First-principles data

At the PBE0@PBE level, a two-dimensional structure of cadmium chloride (CdCl2) shows a theoretical band gap E_g of 6.17 eV.
According to GGA-PBE, potassium tin phosphide (KSn3P3) (space group Pnma, #62) (-2.4% [010] uniaxial strain) (remark: doubtful) has a hole conductivity effective mass (directional harmonic mean) of 0.845 m₀ and a ΔE vs. the undeformed cell of 3.492 meV atom⁻¹.
According to r2SCAN+rVV10, barium oxide (BaO) (space group P4/nmm, #129) (cell parameters taken from PbO) (remark: doubtful) has a hole conductivity effective mass (directional harmonic mean) of 1.462 m₀.
At the BLYP level, As3 Ga4 Sb1 (space group P-43m, #215) (remark: doubtful) shows a lowest zone-center optical phonon frequency (negative if imaginary) of 70.80 cm-1.
At the HSE06@PBE level, strontium calcium zirconium oxide (SrCaZr2O6) (space group P4/mmm, #123) shows a theoretical minimum direct energy gap of 5.615 eV.
According to PET-OMAD-S (machine-learned potential), zinc-blende CdTe (space group F-43m) (-1% uniaxial strain along [001]) (remark: without LO-TO splitting) has a highest-frequency Γ mode without LO–TO splitting of 144 cm-1. As measured, unstrained CdTe (F-43m) has a highest zone-centre phonon of 141 cm⁻¹ (Raman scattering).
According to revPBE, MgGePBi (space group R3m) has an average electron speed at the Fermi level of 7.145 10⁵ m/s.
According to GGA-PBE, lanthanum cobalt silicide (LaCo8Si5) (space group I4/mcm, #140) has a cell volume per atom of 12.5 Å^3/atom.
At the GGA-PBEsol level, O6 Pb2 Sb1 Sc1 (space group Fm-3m, #225) shows a mass per unit volume of 8.484 g/cm3, a mean nearest-neighbor separation of 2.165 Å, a lattice parameter a of 8.093 Å and a mean distance d_avg of the 6 nearest atoms from the Sb site of 1.979 Å. When it is measured, a = 8.105 Å (double perovskite).
According to PBE+D3(BJ), HfZrCl8 (space group P2) has a cell volume per atom of 27.4 Å^3/atom.
According to HSE06@PBE, Ge1 Se1 Sn1 Te1 (space group R3m, #160) has a theoretical minimum direct energy gap of 0.735 eV.
At the GGA-PBEsol level, barium tin titanium oxide (Ba2SnTiO6) (space group Fm-3m, #225) shows an enthalpy of formation of -2.77 eV/atom.